SmVO4 (I41/amd): calculated and measured properties

Highest zone-center phonon (calculated without LO-TO splitting)
- calculated, DFT (r2SCAN): 906 cm⁻¹
- measured: 877 cm⁻¹ (Raman)
- measured: 873 cm⁻¹ (powder, Raman scattering)

Volume
- calculated, hybrid DFT (HSE06): 13.99 Å³/atom
- calculated, PBE+U: 14.51 Å³/atom
- calculated, DFT-PBE: 14.36 Å³/atom
- calculated, DFT (r2SCAN): 14.06 Å³/atom
- measured: 13.89 Å³/atom (diffraction)

Lattice constant a
- calculated, PBE+U: 7.353 Å
- measured: 7.266 Å (zircon)

Thermal expansion at 300 K
- calculated, a learned potential, quasi-harmonic to first order, on a structure that the potential relaxed and DFT didn't: 3 10⁻⁶/K
- measured: 5.77 10⁻⁶/K (303 to 1173 K, high-temperature powder XRD)

Lattice constant c
- calculated, PBE+U: 6.443 Å
- measured: 6.384 Å (zircon-type tetragonal, powder XRD)
- measured: 6.36 Å (diffraction)
- measured: 6.394 Å (zircon)

Bulk modulus
- calculated, DFT-PBE: 119 GPa
- calculated, DFT (r2SCAN): 134 GPa
- measured: 129 GPa (powder, high-pressure X-ray diffraction in methanol-ethanol-water)

Static dielectric constant
- calculated, DFT (r2SCAN): 10.7
- measured: 11.7 (polycrystal, 96% dense, microwave dielectric measurement)